Calculations on Ca2FN [Fd-3m] with N12 yield a mean electronic relative permittivity of 4.303, a long-wavelength refractive index (mean over directions) of 2.074 and a birefringence (extraordinary less ordinary index) of 0.000.
Calculations on Zr replacing Hf (site 1 of 5) in ordered Hf3In0.75Ga0.25 [P4/mmm] (1 in 24) with r2SCAN+SOC yield a density of states within about 0.4 eV of the Fermi level of 0.803 states/eV per atom.
Calculations on a neutral Mg vacancy in MgHfNi4 [F-43m] (24-atom cell, from the pure elements) with DFT (PBEsol) yield a defect formation energy of 1.83 eV.
With r2SCAN+rVV10, we obtain for Ge replacing Al (next to 2 Co and 6 Fe) in Al2CoFe [Pmma] (1 in 16) (remark: doubtful: the cells may be in different spin or electronic states, so their differences needn't come from the stated change) a density of states within about 0.4 eV of the Fermi level of 0.453 states/eV per atom, a spin polarisation near the Fermi level of 12.88 %, a net spin moment of the cell of 0.803 μB and a largest spin moment on one atom of 1.953 μB.
Calculations on the (010) surface of Zr2VCN2 [Imm2] (4.5 Å film) with DFT (PBEsol) yield a work function of 2.72 eV.
Calculations on PdPt4Ti5 [P4/mmm] with r2SCAN+D3(BJ)-ATM+SOC (remark: doubtful: it includes the strain energy of another functional's geometry) yield an energy of formation of -0.87 eV/atom.
Calculations on Cr2W3(110) [P4/mmm] (8.6 Å film) with TM (remark: doubtful: it includes the strain energy of another functional's geometry) yield a surface energy of 3.81 J/m2.
With WC, we obtain for Ba5In8La2Sr [I4/mmm] (remark: doubtful: it includes the strain energy of another functional's geometry) an energy of mixing from Sr3LaIn4 and Ba3LaIn4 in the P4/mmm structure of -4.308 meV/atom.
Calculations on a neutral Au interstitial in La2Au6Al [P-3m1] (27-atom cell) with DFT (PBEsol) yield a density of states within about 0.4 eV of the Fermi level of 0.487 states/eV per atom.
With r2SCAN+SOC, we obtain for AlPd2Pt [I4/mcm] (remark: doubtful: it includes the strain energy of another functional's geometry) an energy of formation of -0.67 eV/atom.
Calculations on HKNaP(11-20) [P3m1] (7.4 Å film) with hybrid DFT (HSE06) yield a theoretical band gap of 1.13 eV.
Calculations on F replacing O in Br5Cs2MoO [I4mm] (1 in 4) with hybrid DFT (HSE06) (remark: doubtful) yield a theoretical widest gap near the Fermi level of 1.711 eV.
Calculations on BaCuSn3 [I4mm] with DFT (PBEsol) yield a lowest optical phonon at the zone centre (negative if imaginary) of 66.44 cm⁻¹.
With DFT (PBEsol), we obtain for D019 Ir3W(10-10) [P6_3/mmc] (9.5 Å film) a density of states within about 0.2 eV of the Fermi level of 0.604 states/eV per atom.
Calculations on Ga2In2PSb3(11-20) [P3m1] (10.8 Å film) with DFT (PBEsol) yield a surface energy of 0.42 J/m2.
Calculations on Ta replacing Nb in Cr3Si-type Nb3Si (1 in 24) with DFT (PBEsol) yield a substitution energy of 0.15 eV.
Calculations on Mg2C3 [Pnnm] with DFT (PBEsol) yield a volume of 12.5 Å³/atom.
With hybrid DFT (HSE06), we obtain for AsScY(101) [P4/nmm] (3.6 Å film) a density of states within about 0.2 eV of the Fermi level of 0.933 states/eV per atom.
Calculations on Cr3N [P6_322] with DFT (PBEsol) yield an energy of formation of -0.37 eV/atom.
Calculations on Co3Fe2Ga4Hf2Ir4Ni [Fmm2] with DFT (PBEsol) yield a theoretical band gap of 0.00 eV.
Calculations on the (001) surface of Cu2ZrTe3 [C2/m] (14.3 Å film) with BEEF-vdW yield a density of states within about 0.2 eV of the Fermi level of 0.092 states/eV per atom.
Calculations on AgSbTe2(010) [C2/m] (8.6 Å film) with PET-OMat-S (machine-learned potential) yield a surface energy of 0.23 J/m2.
Calculations on a (311) thin film of Al2Pt (about 7 Å thick, with In for the outermost Al) with hybrid DFT (HSE06) yield a density of states within about 0.2 eV of the Fermi level of 0.434 states/eV per atom.
With DFT-LDA, we obtain for AuAsSe [Pca21] (remark: doubtful: it includes the strain energy of another functional's geometry) an energy of formation of 0.07 eV/atom.
With DFT (PBEsol), we obtain for GaO4V [Cmcm] an energy of formation of -2.18 eV/atom.
Calculations on Cu3Pt2 [P4_2/m] with DFT-LDA yield a density of states within about 0.4 eV of the Fermi level of 0.647 states/eV per atom.
With hybrid DFT (HSE06), we obtain for CuGaMnS2Se [P1] (remark: not the ground state) a largest spin moment on one atom of 4.424 μB.
With PET-OMAD-S (machine-learned potential), we obtain for Ga substituting for Zn in Mg3Pt3Zn2 [P63/mcm] (1 in 8) a substitution energy of -0.26 eV.
Calculations on Sn substituting for Ga (site 2 of 3) in Ca2Au3Ga4Al [C222] (1 in 12) with MS-B86bl yield a density of states within about 0.4 eV of the Fermi level of 0.381 states/eV per atom.
With vdW-DF-cx, we obtain for GeNiO3(0001) [R-3] (9.1 Å film) an electron affinity of 4.48 eV.
Calculations on BeP2(001) [P4_12_12] (17.0 Å film) with DFT (PBEsol) yield an electron affinity of 4.21 eV.
With SCAN+rVV10, we obtain for Y replacing Mg in NiAs-type MgTe [P6_3/mmc] (1 in 18) a theoretical widest gap near the Fermi level of 1.276 eV and a theoretical gap between filled and empty levels of 0.000 eV. When undoped MgTe (F-43m) is measured, the band gap is 3.5 eV (quoted in the Experimental column of Table 1).